1. La2RhSe (space group R-3m): HSEsol+SOC computed band gap 0.00 eV
2. Co2RhSc3Ge3 (space group Amm2), (010) surface, 16.6 Å thick film: HSE computed band gap 0.00 eV
3. Ga2In3N2Sb3 (space group C2): HSE computed band gap 0.00 eV
4. HfCu2BaSe4 (space group I222): HSE computed band gap 2.17 eV
5. ZnSrO2 (space group R-3m), (11-20) surface, 5.7 Å thick film: r²SCAN computed band gap 2.51 eV [experimental value: ZnSrO2 (Pnma): band gap 3.95 eV (nanostructure, optical absorption edge)]
6. ordered Hf2CSi0.5Ge0.5 (space group P-6m2), (11-20) surface, 4.9 Å thick film: r²SCAN computed band gap 0.00 eV
7. GaAg3Pd4 (space group I4/mmm), (100) surface, 10.4 Å thick film: HSE computed band gap 0.00 eV
8. GaPd2Y (space group Pnma), (100) surface, 7.3 Å thick film: HSE computed band gap 0.00 eV
9. Sn2Au2CuAg (space group Cmme), (110) surface, 5.3 Å thick film: r²SCAN computed band gap 0.00 eV
10. HfCu2Se2Te (space group C2/m), (110) surface, 7.7 Å thick film: r2SCAN+rVV10 computed band gap 1.37 eV
11. Ga5N2P2Sb (space group R3m), (11-20) surface, 5.5 Å thick film: HISS+SOC computed band gap 0.90 eV
12. half-Heusler ScNiBi (space group F-43m): sX-LDA computed band gap 0.00 eV
13. ordered Rb0.75K0.25Cl2 (space group P1): HSE computed band gap 3.76 eV
14. Ir2SrBa3O9 (space group P-3m1): HSE computed band gap 0.00 eV
15. ordered W0.2Mo0.8Ge2 (space group Fmmm), (010) surface, 8.2 Å thick film: HSE computed band gap 0.00 eV
16. GaZnSc2 (space group Fm-3m), (110) surface, 4.7 Å thick film: HSE computed band gap 0.00 eV
17. TaZn2N3 (space group Cmc21): HISS computed band gap 4.15 eV [experimental value: TaZn2N3 (alloy, P63mc): band gap 2.4 eV (film, UV-Vis absorption)]
18. AsP (space group P21/m), free-standing 2D crystal, layer count 1: HSE06+D3(BJ) computed band gap 2.23 eV [experimental value: bulk AsP (alloy, Cmce): band gap 0.23 eV (FTIR absorption)]
19. In5Hf2, slab cut parallel to the (100) plane, thickness ≈ 10 Å, Tl substituted for the outermost In: HSE computed band gap 0.00 eV
20. Zr3Ta2C5 (space group C2/m), (100) surface, 4.7 Å film: HSEsol computed band gap 0.00 eV
21. NiMgO3 (space group Pnma), (100) surface, 5.1 Å thick film: HSE computed band gap 1.53 eV
22. MgZnSSe (space group P63mc), (10-10) surface, 3.5 Å film: r²SCAN computed band gap 3.36 eV
23. Hg2CdS3 (space group Cc), (010) surface, 18.6 Å thick film: HISS+SOC computed band gap 1.70 eV
24. WTiSi (space group Pnma): vdW-DF-cx computed band gap 0.00 eV